Calculated properties

When Al3NPAs in Imm2 (at 10 GPa) is calculated with PET-MAD-S 1.6 (machine-learned potential), the volume is 16 Å³ per atom.
We ran MS1 on PtTaZr in #129 and found that its DOS within ~0.2 eV of EF is 0.740 states/eV per atom.
When Ba4H4AtCl3 in #107 is calculated with SCAN+rVV10, the formation energy is -1.7 eV/atom.
We ran r2SCAN+D3(BJ)-ATM on CsIn2 in Imma and found that its volume is 36 Å³ per atom.
We ran hybrid DFT (HSE06) on CuFeC5N6O in #107 (+2.4% biaxial strain in the (001) plane, other dimensions held) and found that its mean NN distance is 1.246 Å and its longest N bond length in the first coordination shell is 1.154 Å.
We ran r2SCAN+SOC on PbSiC in Cm and found that its volume is 23 Å³ per atom.
We ran DFT (r2SCAN) on BeCaSbH in #156 and found that its cell length a is 4.126 Å, its unit-cell parameter c is 4.726 Å, its mass density is 4.096 g/cm³ and its mean NN distance is 1.947 Å.
When SnGe3Se2Te2 in #160 is calculated with r2SCAN+rVV10, the cell length a is 4.119 Å, the unit-cell parameter c is 42.69 Å, the mass density is 5.953 g/cm³ and the mean NN distance is 2.779 Å.
We ran optB86b-vdW on Al5Sb3As2 in #8 (remark: doubtful: it includes the strain energy of another functional's geometry) and found that its formation energy is -0.3 eV/atom.
When ilmenite-type MgSiO3 (+1.5% uniaxial strain along [0001]) is calculated with DFT (PBEsol), the strain-induced change in total energy is 1.841 meV per atom and the uniaxial tensile stress (negative in compression) is 4.840 GPa.
We ran DFT (PBEsol) on Al3NiW2 in #166 and found that its DOS within ~0.2 eV of EF is 0.416 states/eV per atom.
When Mo3Nb2Ti in #35 (+3.6% biaxial strain in the (100) plane, other dimensions held) is calculated with MACE-MPA-0 (machine-learned potential), the strain-induced change in total energy is 57.73 meV per atom and the average in-plane stress (tensile positive) is 14.16 GPa.
We ran RPA@r2SCAN on CaH2 in #136 and found that its E − E(Pnma) is 94.38 meV per atom.
When SnIr3Ti3Li3Si2 in #44 (+2.25% biaxial strain in the (100) plane) is calculated with PET-OMAD-S (machine-learned potential), the lowest zone-center optical phonon frequency (negative if imaginary) is 84.89 1/cm.
Measurements on unstrained NbScO4 (monoclinic wolframite-type, P2/c) find a band gap of 4.8 eV (powder, UV-vis diffuse reflectance). We ran r2SCAN0 on monoclinic wolframite NbScO4 (+1% biaxial strain in the (001) plane) and found that its calculated smallest valence-to-conduction band gap at the same k-point is 6.264 eV.
When AlGaSb2 in #156 (+2% uniaxial strain along [0001]) is calculated with WC, the strain-induced change in total energy is 3.564 meV per atom and the uniaxial tensile stress (negative in compression) is 1.971 GPa.
When Hf2SSe2Te in #156 is calculated with rVV10, the DOS within ~0.2 eV of EF is 0.232 states/eV per atom, the shear modulus (VRH average) is 21.34 GPa, the E_VRH is 53.01 GPa, the C11 is 101.3 GPa, the C12 is 21.23 GPa and the C13 is 12.40 GPa.
We ran HISS on BiIn2Al2AsSb2 in #42 and found that its volume is 30 Å³ per atom.
When KHI2 in #140 (+1.5% biaxial strain in the (001) plane) is calculated with PET-OMat-S (machine-learned potential), the lowest zone-center optical phonon frequency (negative if imaginary) is 32.32 1/cm.
When Li2KP in #166 is calculated with DFT (r2SCAN), the formation energy is -0.7 eV/atom.
When AgSbSn in Amm2 is calculated with optB86b-vdW, the calculated band gap Eg is 0.0 eV.
We ran HISS on Al3GaP3Sb in #8 (-1% uniaxial strain along [010]) and found that its calculated smallest valence-to-conduction band gap at the same k-point is 1.327 eV, its strain-induced change in total energy is 0.928 meV per atom and its uniaxial tensile stress (negative in compression) is -1.349 GPa.
We ran hybrid DFT (HSE06) on Ir2Ta2La in #69 and found that its volume is 21 Å³ per atom.
When Zn7Se4S2Te in Cm is calculated with HSE12s, the calculated smallest valence-to-conduction band gap at the same k-point is 1.980 eV.